Calculated properties

Al(Ag)× (site 1 of 3) in Ba2Ag4Ga3Al (space group C222) (simulation box of 30 atoms) was studied in AM05, where its D(E) averaged from about 0.4 eV below to about 0.4 eV above E_F equals 0.556 states/eV per atom.
Within DFT (PBEsol), Ag substituting for Ni in NiP2 (space group Pnnm) (12.5% Ag) is found to have a D(E) averaged from about 0.4 eV below to about 0.4 eV above E_F of 0.302 states/eV per atom.
Within HISS, Sc(Ta) (next to 3 S and 3 Se) in Ta2Mo2S5Se3 (space group P3m1) (1 in every 6 substituted) is found to have a D(E) averaged from about 0.4 eV below to about 0.4 eV above E_F of 0.251 states/eV per atom.
Within HISS, a (110)-oriented ZrNH surface (space group F-43m) (t_film = 7.0 Å) is found to have a theoretical energy band gap of 3.03 eV.
Within rMS-RPBEl, Sb substituting for Cd (next to 4 Te) in Cd4STe3 (space group Pmm2) (1 in 16) (remark: doubtful: it includes the strain energy of another functional's geometry) is found to have a substitution energy E_sub of 2.36 eV.
Within hybrid DFT (HSE06), O(i)× in Ru3Te8 (space group R-3) (simulation box of 33 atoms) is found to have a theoretical electronic gap between occupied and empty levels of 0.000 eV.
a (101)-oriented MoAl4 surface (space group I4/m) (t_film = 12.4 Å) was studied in DFT (LDA) (remark: doubtful: it includes the strain energy of another functional's geometry), where its surface formation energy equals 1.79 J/m^2.
a (10-10)-oriented RuAl6Si2 surface (space group P-62m) (t_film = 17.5 Å) was studied in HISS, where its theoretical energy band gap equals 0.00 eV.
Nb2Ru2Al (space group C2/m) was studied in hybrid DFT (HSE06), where its average volume per atom equals 16.1 Å³/atom.
a (100)-oriented TiPt3 surface (space group I4/mmm) (t_film = 5.8 Å) was studied in HISS, where its work function φ equals 4.73 eV. In experiments on TiPt3 (Pm-3m), the work function is 5.02 eV (single crystal, (111) face, ultraviolet photoelectron spectroscopy).
Within DFT (r2SCAN), YNb2Pd9 (space group I4/mmm) is found to have a lattice parameter a of 3.967 Å and a c-axis length of 24.37 Å.
Within vdW-DF3-opt1, a (010)-oriented CdSbO2Cl surface (space group P2_1/m) (t_film = 12.0 Å) is found to have an electron affinity (EA) of 3.79 eV.
a (110)-oriented MgZnGa surface (space group C2/m) (t_film = 11.1 Å) was studied in DFT (r2SCAN) (remark: doubtful), where its D(E) averaged from about 0.2 eV below to about 0.2 eV above E_F equals 0.305 states/eV per atom.
Ge(Al) (site 2 of 2) in ScAl2GaO6 (space group R3) (1 in every 8 substituted) was studied in MACE-MPA-0 (machine-learned potential), where its substitution energy E_sub equals 3.89 eV.
Within r²SCAN+SOC, Pd(Ir) (13-fold site) in Ir3Si (space group I4/mcm) (1 in every 24 substituted) (remark: doubtful: it includes the strain energy of another functional's geometry) is found to have a substitution energy E_sub of 0.37 eV.
LuZnSn2 (space group P4/nmm) was studied in DFT (PBEsol), where its D(E) averaged from about 0.2 eV below to about 0.2 eV above E_F equals 0.416 states/eV per atom.
a (101)-oriented TaW4Mo5 surface (space group P4/mmm) (t_film = 6.2 Å) was studied in EAM (force field), where its surface formation energy equals 2.74 J/m^2.
a (001)-oriented Ti2NbSi6 surface (space group C222) (t_film = 19.7 Å) was studied in rev-vdW-DF2, where its work function φ equals 3.98 eV.
a (001)-oriented MgZrRh surface (space group Pnma) (t_film = 4.1 Å) was studied in hybrid DFT (HSE06), where its D(E) averaged from about 0.2 eV below to about 0.2 eV above E_F equals 0.607 states/eV per atom.
Within DFT (r2SCAN), a (110) film of IrCo2Al (thickness of about 7 Å, with substitution of the outermost Al by Cu) is found to have a net magnetization of 1.10 μ_B/atom.
A (010) film of Ti5In (about 12 Å thick, with Sc for the outermost Ti) was studied in DFT (r2SCAN), where its D(E) averaged from about 0.2 eV below to about 0.2 eV above E_F equals 0.828 states/eV per atom, its spin polarization P close to the Fermi level equals 16.64 % and its largest local spin magnetic moment μ_spin equals 1.145 μB.
Within DFT (PBEsol), a (100) film of V2WSi2 (≈10-Å-thick layer, indices in the ordered crystal's lattice basis) is found to have a D(E) averaged from about 0.2 eV below to about 0.2 eV above E_F of 0.758 states/eV per atom.
Within WC, a (100)-oriented RbK2PtO4 surface (space group I-4m2) (t_film = 9.5 Å) is found to have a D(E) averaged from about 0.2 eV below to about 0.2 eV above E_F of 1.548 states/eV per atom.
Sc(Zr) (site 1 of 2) in HfZr3O8 (space group C222) (1 in every 12 substituted) was studied in AM05 (remark: doubtful: the moment doesn't fit the electron count, so bands are partly filled on this k-mesh), where its theoretical largest eigenvalue gap in the neighborhood of the Fermi level equals 3.833 eV and its theoretical electronic gap between occupied and empty levels equals 0.000 eV.
PdPt2Sb2 (space group R-3m) was studied in DFT (PBEsol), where its minimum optical phonon frequency ω_min at the Γ point (imaginary modes negative) equals 75.95 cm^-1.
Within N12-SX, a (001)-oriented KBr3 surface (space group P-1) (t_film = 21.0 Å) is found to have a theoretical minimum direct energy gap of 2.759 eV.
Se substituting for Ir in IrO2 (space group P42/mnm) (12.5% Se) was studied in optB86b-vdW, where its D(E) averaged from about 0.4 eV below to about 0.4 eV above E_F equals 0.473 states/eV per atom.
a (11-20)-oriented Sc2TeSe surface (space group P6_3/mmc) (t_film = 3.9 Å) was studied in hybrid DFT (HSE06), where its work function φ equals 3.73 eV.
MgNi2P2 (space group I4/mmm) was studied in DFT (r2SCAN), where its D(E) averaged from about 0.4 eV below to about 0.4 eV above E_F equals 0.415 states/eV per atom.
Within hybrid DFT (HSE06), the (110) surface of Ta2NbRu2Cu (space group P4mm) (6.4 Å film) is found to have a theoretical energy band gap of 0.00 eV.
As(Al) (site 2 of 3) in WAl5 (space group P6_322) (1 in every 40 substituted) was studied in MACE-MPA-0 (machine-learned potential), where its substitution energy E_sub equals 0.84 eV.
a (10-10)-oriented YNi2Ge surface (space group P6_3/mmc) (t_film = 10.5 Å) was studied in HSEsol (remark: doubtful: it includes the strain energy of another functional's geometry), where its surface formation energy equals 2.08 J/m^2.